K₃RbAu₂Sb₂ [Pm, no. 6] / r²SCAN / calculated E_g: 1.22 eV
orthorhombic silicon(IV) selenide / r2SCAN0 / calculated E_g: 3.60 eV; vs expt.: SiSe2 (phase not stated): band gap 2.4 eV
AlGeO₃ [P3̄1m, no. 162] / HSE / calculated E_g: 5.04 eV
TiNb₂WN₄ [P3m1, no. 156] / HSE / calculated E_g: 0.00 eV
Mg₄SSe₃ [Pm3̄m, no. 221], -1.5% [001] uniaxial strain / DD-r2SCANH / calculated E_g: 3.39 eV
MoGeO₂ [C2/m, no. 12], (010)-plane biaxial strain: -2% / PBEsol+DMFT / calculated E_g: 0.00 eV
MgZrPbO₅ [P1̄, no. 2] / HISS+SOC / calculated E_g: 3.90 eV
Sc₅C₃N [P6₃mc, no. 186], +1.5% shear deformation between [0001] and [11̄00] / HSE / calculated E_g: 0.66 eV
IrPt₂Cu [Pmmm, no. 47] / GGA-PBEsol / calculated E_g: 0.00 eV
Li₂CdSnBr₆ [R3, no. 146] / HISS / calculated E_g: 3.66 eV
hexagonal Pd₂Ge [P6̄2m, no. 189], +3.6% shear deformation between [0001] and [112̄0] / HSE / calculated E_g: 0.00 eV
wurtz-stannite Ag₂CdSiS₄, (010)-plane biaxial strain: +1.2% / GGA-PBEsol / calculated E_g: 1.00 eV; vs expt.: unstrained Ag2CdSiS4 (Pmn21): band gap 2.56 eV (powder, diffuse reflectance)